Crystal & Space group & Case & Functional & Remark & Result & measured \\
\hline
In$_3$Al$_2$P$_5$ & I$\bar{4}$m2, tetragonal & - & DFT (PBEsol) & - & hole effective mass m$_h$* harmonically averaged over directions 0.232 m_e; Hill-averaged shear modulus G$_H$ 36.67 GPa; Hill-averaged Young's modulus 94.61 GPa; c$_{11}$ 132.5 GPa; c$_{12}$ 35.06 GPa & - \\
LaY3Zr4O14 & R-3m & - & r2SCAN meta-GGA & doubtful & hole effective mass m$_h$* harmonically averaged over directions 0.922 m_e & - \\
3R-MoS$_2$ & R3m, rhombohedral & nanosheet, 1L & non-SCC DFTB+LJ (tight binding) & - & hole effective mass m$_h$* harmonically averaged over directions 0.906 m_e & - \\
Sc$_3$Ga$_2$N$_5$ & C2/m, monoclinic & - & DFT (PBEsol) & - & hole effective mass m$_h$* harmonically averaged over directions 0.461 m_e; Hill-averaged shear modulus G$_H$ 127.8 GPa; Hill-averaged Young's modulus 318.9 GPa; Poisson's ratio from the Hill-averaged bulk and shear moduli 0.248; isotropic aggregate V$_P$ 8.404 km/s & - \\
In2SeS & P3m1 & sheet, 4 layers & vdW-DF-C09 & - & hole effective mass m$_h$* harmonically averaged over directions 2.010 m_e & - \\
α-GeS & - & - & rev-vdW-DF2 & doubtful & hole effective mass m$_h$* harmonically averaged over directions 0.455 m_e & hole mass 1.59 m_e (orthorhombic layered, along b, 77 K, ARPES) \\
CdZnTe$_2$ & P$\bar{4}$m2, tetragonal & - & DFT (PBEsol) & - & hole effective mass m$_h$* harmonically averaged over directions 0.160 m_e & - \\
2H-MoTe$_2$ & - & - & vdW-DF-cx & - & hole effective mass m$_h$* harmonically averaged over directions 1.397 m_e & - \\
Cd$_4$S$_3$Te & Pmm2, orthorhombic & - & DFT-LDA & doubtful & hole effective mass m$_h$* harmonically averaged over directions 0.152 m_e & - \\
YInAl$_2$O$_6$ & R3, rhombohedral & - & r2SCAN meta-GGA & - & hole effective mass m$_h$* harmonically averaged over directions 1.653 m_e & - \\
HfPtS$_2$Se$_2$ & Pm, monoclinic & - & DFT-LDA & doubtful & hole effective mass m$_h$* harmonically averaged over directions 0.706 m_e & - \\
W$_2$Se$_3$Te & Pmn2$_1$, orthorhombic & - & rev-vdW-DF2 & - & hole effective mass m$_h$* harmonically averaged over directions 1.023 m_e & - \\
HfSnC$_2$ & Cm, monoclinic & - & SCAN & doubtful & hole effective mass m$_h$* harmonically averaged over directions 2.390 m_e & - \\
alpha-LiIO$_3$ & - & - & r2SCAN meta-GGA & doubtful & hole effective mass m$_h$* harmonically averaged over directions 4.383 m_e & - \\
MgCdHgZnTe$_4$ & C2, monoclinic & - & DFT (PBE) & - & hole effective mass m$_h$* harmonically averaged over directions 0.160 m_e; Cd$_2$HgZnTe$_4$–Mg$_2$HgZnTe$_4$ mixing energy (I$\bar{4}$ endmembers as reference) 1.213 meV atom⁻¹ & - \\
PbGe3STe2Se & Pm & - & GLLB-SC & - & hole effective mass m$_h$* harmonically averaged over directions 0.502 m_e & - \\
Ge$_2$TeSe & Pmc2$_1$, orthorhombic & nanosheet, 1L & DFT-LDA & - & hole effective mass m$_h$* harmonically averaged over directions 0.236 m_e & - \\
MgGe$_5$O$_6$ & Pmm2, orthorhombic & - & rVV10 & - & hole effective mass m$_h$* harmonically averaged over directions 1.228 m_e; maximum phonon frequency at Γ (simulation cell) 564.1 cm^-1 & - \\
MgSiO$_3$ & C2/m, monoclinic & - & DFT-LDA & doubtful & hole effective mass m$_h$* harmonically averaged over directions 7.482 m_e & - \\
ZrSiC2 & R3m & - & revPBE & - & hole effective mass m$_h$* harmonically averaged over directions 0.787 m_e & - \\
Cd$_2$Al$_4$Se$_5$S$_3$ & Cm, monoclinic & - & PBE+D3(BJ) & doubtful & hole effective mass m$_h$* harmonically averaged over directions 0.607 m_e & - \\
α-GeSe & Pnma, orthorhombic & nanosheet, N = 2 layers & DFT (PBE) & doubtful & hole effective mass m$_h$* harmonically averaged over directions 0.215 m_e & - \\
YBiSbO$_4$Br & I4/mmm, tetragonal & - & r2SCAN meta-GGA & - & hole effective mass m$_h$* harmonically averaged over directions 1.118 m_e; YBi$_2$O$_4$Br–YSb$_2$O$_4$Br mixing energy (P4/mmm endmembers as reference) -19.30 meV atom⁻¹ & - \\
Na$_6$AuCuO$_4$ & Cmmm, orthorhombic & - & WC & doubtful & hole effective mass m$_h$* harmonically averaged over directions 6.022 m_e & - \\
Ba$_3$B$_6$SnGeO$_{16}$ & P1, triclinic & - & DFT (PBEsol) & doubtful & hole effective mass m$_h$* harmonically averaged over directions 7.001 m_e & - \\
Mg$_2$Zn$_4$S$_3$Te$_3$ & Cm, monoclinic & - & r2SCAN meta-GGA & - & hole effective mass m$_h$* harmonically averaged over directions 0.372 m_e; maximum phonon frequency at Γ (simulation cell) 357.9 cm^-1; Mg$_2$STe–Zn$_2$STe mixing energy (P3m1 endmembers as reference) 7.728 meV atom⁻¹ & - \\
W$_2$Se$_3$S & Cm, monoclinic & nanosheet, 1L & optB88-vdW & - & hole effective mass m$_h$* harmonically averaged over directions 0.464 m_e & - \\
InGaAl2O6 & No. 146 & - & DFT (PBEsol) & doubtful & hole effective mass m$_h$* harmonically averaged over directions 2.267 m_e & - \\
Hf2ZrSnO8 & Pmmm & - & r²SCAN+rVV10 & - & hole effective mass m$_h$* harmonically averaged over directions 1.787 m_e & - \\
Ga$_2$SeS & P3m1, trigonal & - & PBE+D3 & - & hole effective mass m$_h$* harmonically averaged over directions 0.365 m_e & - \\
CdMg3ZnO5 & Cm & - & PBE+D4 & doubtful & hole effective mass m$_h$* harmonically averaged over directions 2.101 m_e & - \\
Hf$_2$Si$_3$GeN$_8$ & Cm, monoclinic & - & DFT (PBEsol) & - & hole effective mass m$_h$* harmonically averaged over directions 0.969 m_e; HfGe$_2$N$_4$–HfSi$_2$N$_4$ mixing energy (R3m endmembers as reference) 14.78 meV atom⁻¹ & - \\